Cs2Tl2Br3Cl3 (Fmm2) by GGA-PBEsol → electron effective mass 0.22 m_e
monoclinic Cs₂Pb₂Cl₃Br₃ (#8), +1.6% biaxial strain in the (100) plane, other dimensions held by HSE06@PBE → calculated Eg (direct) 2.339 eV; vs lab value: unstrained CsPbBr1.5Cl1.5 (alloy, Pnma): band gap = 2.6 eV (diffuse reflectance)